DFT results

When LiAuBr2 (space group R-3m) is calculated with mBEEF, the mean atomic volume is 27.4 Å3/atom. In the lab, Sr2NiTeO6 (C2/m) shows a volume of 12.33 Å³/atom (diffraction). When orthorhombic Sr2NiTeO6 (space group Immm) (all spins aligned parallel) is calculated with BEEF-vdW, the mean atomic volume is 13.0 Å3/atom. When monoclinic MgCrF5 (magnesium chromium fluoride) (space group C2/c) (all spins aligned parallel) is calculated with PBEsol, the mean atomic volume is 11.9 Å3/atom. We ran PET-OMat-S (machine-learned potential) on monoclinic W-Mo compound WMo6 (space group C2/m) (+0.8% (001) biaxial strain) and found that its mean atomic volume is 16.0 Å3/atom. In experiments on I (Cmce), the volume is 42.63 Å³/atom (diffraction). We ran LDA on tetragonal iodine (space group I4/mmm) and found that its mean atomic volume is 35.8 Å3/atom. When triclinic C3Te8 (space group P-1) (pressure: 1 GPa) is calculated with r²SCAN+D3(BJ), the mean atomic volume is 27.9 Å3/atom. When BSe (space group R3m) is calculated with r²SCAN+rVV10, the mean atomic volume is 16.3 Å3/atom. When monoclinic Au-Ag compound Au8Ag3 (space group C2/m) (-3% (001) biaxial strain) is calculated with r2SCAN, the mean atomic volume is 17.2 Å3/atom.